DFT results

1. Ag2MoI4O14 (C2/c): GGA-PBE ΔHf -0.58 eV atom⁻¹
2. Sr(N3)2 (Fddd): HSEsol static relative permittivity 6.3; vs expt.: static permittivity 8.3
3. chalcopyrite AgAlSe2, r2SCAN-optimized structure: LAK theoretical bandgap energy 2.20 eV; vs expt.: band gap 2.55 eV
4. C1b MnPtSn: r2SCANh volume 20.1 Å³/atom; vs expt.: volume 20.47 Å³/atom (diffraction)
5. fcc Cs: GGA-PBEsol lattice constant a 7.584 Å
6. SrMg3SiN4 (I4_1/a), r2SCAN-optimized structure: r2SCAN with independent particles and HSE06's gap, where absorption reaches 1 per μm (remark: by direct transitions alone, 0.54 eV above the indirect gap) theoretical optical gap 4.30 eV; vs expt.: band gap 3.9 eV (approximate)
7. cubic BaZrO3: HSEsol lattice constant a 4.162 Å; vs expt.: a = 4.182 Å (cubic perovskite)
8. perovskite EuTiO3 (Pm-3m): GGA-PBE (remark: in its own antiferromagnetic order) net magnetization 0.00 Bohr magnetons per atom; vs expt.: EuTiO3 (I4/mcm): saturation moment per atom 1.386 μB (powder, in a saturating field, 1.3 K, saturation magnetisation above 1.4 T)
9. SrBi2O6 (P-31m), r2SCAN-optimized structure: evGW0 theoretical bandgap energy 3.33 eV; vs expt.: band gap 1.93 eV (PbSb2O6 type)
10. marcasite-type OsSb2: AM05 volume 21.2 Å³/atom; vs expt.: volume 21.24 Å³/atom (298 K, diffraction)
11. AgInTe2 (I-42d), on the r2SCAN+rVV10 structure: HSE06, changed by as much as spin-orbit coupling changes the semilocal one theoretical bandgap energy 0.81 eV; vs expt.: band gap 0.95 eV (chalcopyrite)
12. wurtzite AlN (P6_3mc): optB86b-vdW volume 10.6 Å³/atom; vs expt.: volume 10.43 Å³/atom (diffraction)
13. BaHgSe2 (Pmc2_1), geometry optimized at the r²SCAN+rVV10 level: G0W0@HSE06 theoretical direct band gap 2.06 eV; vs expt.: band gap 1.56 eV (optical diffuse reflectance spectroscopy)
14. 3C-SiC: r2SCAN meta-GGA sound velocity, longitudinal 12.4 km/s, transverse sound velocity 7.94 km/s, T_Debye 1182 K; vs expt.: longitudinal speed of sound 11.2 km/s (cubic), Debye temperature 1200 K (3C); SiC (P63mc): transverse speed of sound 7.62 km/s (ceramic, pressureless sintered Regular Hexoloy, residual porosity, density 3.152 g/cm3, ultrasonic)
15. dhcp La: LAK lattice constant a 3.917 Å, c-axis lattice parameter 12.924 Å; vs expt.: a = 3.774, c = 12.17 Å (hexagonal)
16. ZrSiO4 (I41/amd): B3LYP optical permittivity ε_opt 3.68; vs expt.: electronic permittivity 3.84 (zircon, above 10^12 Hz)